Calculated properties

PBEsol run on Nb12Al5SiC6 (space group No. 189) finished: atomic volume = 14.1 Å³ per atom
HISS run on Ba2SnTe3 (space group No. 15) finished: electron effective mass = 0.28 mₑ
HISS run on Ba2IrPtGe (space group P4/nmm), Ga substituting for Ge, 25% Ga finished: density of electronic states g(E) within roughly 0.4 eV on either side of the Fermi level = 0.289 states/eV per atom
HSE06 run on VRh2Ga(110) surface (space group No. 123), d_slab = 7.9 Å finished: density of electronic states g(E) within roughly 0.2 eV on either side of the Fermi level = 0.561 states/eV per atom
PBEsol run on ZrSbSe(100) surface (space group No. 71), d_slab = 3.8 Å (remark: doubtful) finished: E_vac − E_F = 3.99 eV
PBEsol run on GeSe2 (space group I-42d), Mn substituting for Ge, 1 in 16 finished: M_tot per cell = 3 μB, maximum atom-resolved spin moment = 2.783 μB
MS0 run on CrCo5As (space group No. 123), neutral chromium vacancy, supercell size: 28 atoms (remark: doubtful: the cells may be in different spin or electronic states, so their differences needn't come from the stated change) finished: density of electronic states g(E) within roughly 0.4 eV on either side of the Fermi level = 0.736 states/eV per atom, electron spin polarization in an energy window around E_F = -11.97 %, M_tot per cell = 22.11 μB, maximum atom-resolved spin moment = 1.434 μB
EAM (force field) run on FePd6Au5(010) surface (space group No. 65), d_slab = 17.9 Å finished: γ_surf = 1.35 J m-2
HSE06 run on CsYbCl3 (space group No. 166), substitutional barium on the cesium site, site fraction 1/7 finished: calculated largest energy gap near the Fermi level = 2.707 eV, calculated energy gap between occupied and unoccupied states = 0.000 eV
mBEEF run on Sn5S4Se6 (space group P3m1), In substituting for Sn (site 4 of 5), 1 in 15 (remark: doubtful: it includes the strain energy of another functional's geometry) finished: substitutional energy = 0.61 eV
r²SCAN run on ordered Hf0.5Zr0.5Sb0.5As0.5 (space group No. 164) finished: atomic volume = 22.0 Å³ per atom
PBEsol run on Sr2OsH6 (space group Fm-3m) finished: calculated E_g (direct) = 2.441 eV
HSE06 run on SrMnSb2 (space group No. 129) (remark: not the ground state) finished: density of electronic states g(E) within roughly 0.2 eV on either side of the Fermi level = 0.303 states/eV per atom, electron spin polarization in an energy window around E_F = -6.07 %, maximum atom-resolved spin moment = 4.394 μB; vs measured: SrMnSb2 (orthorhombic Pnma): ordered moment 4 μB (single crystal, for Mn, 80 K, single-crystal neutron diffraction)
r²SCAN run on LaCuZnGa2(100) surface (space group No. 119), d_slab = 4.3 Å finished: average nearest-neighbor distance = 2.575 angstrom, extent of the slab's atomic coordinates along the surface normal = 2.509 angstrom, shortest interatomic contact = 2.435 angstrom
HSE06 run on ordered Cd0.25Hg0.25Zn0.5Se (space group No. 1), substitutional gallium on the zinc site (site 2 of 2), site fraction 1/8 finished: calculated largest energy gap near the Fermi level = 0.945 eV, calculated energy gap between occupied and unoccupied states = 0.000 eV
rMS-RPBEl run on Ca3TlN (space group No. 221), neutral calcium vacancy, supercell size: 40 atoms finished: density of electronic states g(E) within roughly 0.4 eV on either side of the Fermi level = 0.649 states/eV per atom